How well do first-principles methods describe C6H2N3O7Tl (P21/c)?

Volume
- calculated, r2SCAN+rVV10: 11.53 Å³/atom
- measured: 12.70 Å³/atom (diffraction)